DFT results

Compound, Space group, Case, Functional, Remark, Result, experiment
NiZr, Pm-3m, -, PBEsol, -, ΔHf -0.4 eV per atom, "NiZr (Cmcm): formation enthalpy -101 kJ/mol (give or take 0.016, by direct synthesis calorimetry)"
rhombohedral GeS4Sb2, R3m, -, rev-vdW-DF2, -, mean atomic volume 23 A^3/atom, -
monoclinic Ba2LaNbO6, C2/m, -, PBEsol, -, mean atomic volume 16 A^3/atom, volume 16.10 Å³/atom (diffraction)
monoclinic AlInN3Sc, Cm, (001) plane strained biaxially by -3.6%, PBEsol, -, mean atomic volume 13 A^3/atom, -
orthorhombic Au3InO2, Pmma, uniaxial strain ∥ [001]: +1.5%, r2SCAN, -, calculated band-gap energy 0.0 eV, -
cubic AlCsSe2, Fd-3m, -, MACE-MPA-0 (machine-learned potential), without LO-TO splitting, highest optical phonon frequency at Γ 334 cm⁻¹, -
1T-titanium(IV) selenide, -, -, PBE, doubtful, ⟨vF⟩ 4.205 10⁵ m/s, -
tetragonal Al2LaO6Y, I-42m, uniaxial strain ∥ [100]: -3.6%, HSE06@PBE, -, calculated band-gap energy 5.2 eV, -
KAlHf2O6, Amm2, -, LDA, -, me* 0.57 mₑ, -
BaSrCrO4, Pna21, -, PBE+U, -, "calculated lowest unoccupied minus highest occupied band energy on the Brillouin-zone sampling grid (can exceed the band gap, 0 if smaller than 0.1 eV) 1.87 eV", -
rhombohedral BrCo2P, R3m, -, SevenNet-l3i5 (machine-learned potential), -, "C44 22.82 GPa; polycrystalline Poisson's ratio ν (Hill average) 0.380; longitudinal wave velocity of the polycrystalline aggregate 4.460 km s⁻¹; speed of sound (shear waves, polycrystal) 1.965 km s⁻¹; elastic Debye temperature θD 261.1 K", -
tetragonal Au7Fe, I4/mmm, uniaxial strain ∥ [110]: -2%, PBEsol, -, mean lateral strain ε_lat 0.930 %, -
orthorhombic CoFePd2, Pmmm, -, SevenNet-0 (machine-learned potential), -, bulk elastic modulus 117 GPa, -
orthorhombic Hf2Nb3, Fmmm, (100) plane strained biaxially by -0.75%, PET-OMat-S (machine-learned potential), -, elastic strain energy 0.656 meV atom⁻¹; avg. in-plane stress (+ = tension) -0.731 GPa, -
tetragonal HgP2, P4_32_12, -, PBE, -, me* 0.19 mₑ, -
Ba3Al2Si2, Immm, +3% biaxial strain in the (010) plane, LDA, -, average DOS within approximately ±0.2 eV of the Fermi level 0.499 states/eV per atom, -
rhombohedral CaIPZn, R3m, -, PBE, -, me* 0.51 mₑ, -
Sn2SSe, Fd-3m, -, WC, doubtful: it includes the strain energy of another functional's geometry, configurational energy (R-3m ordering taken as zero) -0.003 meV atom⁻¹, -
trigonal BaCd2P2, P-3m1, "+1% (11-20) biaxial strain, out-of-plane dimension fixed", PBE, -, calculated minimum direct band gap 0.665 eV, "unstrained BaCd2P2 (P-3m1): band gap 1.46 eV (powder, photoluminescence)"
delta-niobium(III) nitride, -, -, PBE, -, mean atomic volume 11 A^3/atom, volume 10.50 Å³/atom (diffraction)
monoclinic AsBi4ITe4, C2/m, (100) plane strained biaxially by +3%, HSEsol, "doubtful: the step to a band edge, which was taken from another method's bands, may not hold here", calculated band-gap energy 0.0 eV, -
monoclinic B4Co2FeNi, Pm, uniaxial strain ∥ [010]: +2%, r2SCAN, doubtful: the gap is so narrow that the bands may be crossed or inverted, calculated band-gap energy 0.0 eV, -
tetragonal Hf2N5Ti2V, I4/mmm, P = 16 GPa, PBE, -, average DOS within approximately ±0.2 eV of the Fermi level 0.451 states/eV per atom, -
B2 TiRu, Pm-3m, -, PBEsol, -, mean atomic volume 14 A^3/atom, volume 14.42 Å³/atom (diffraction)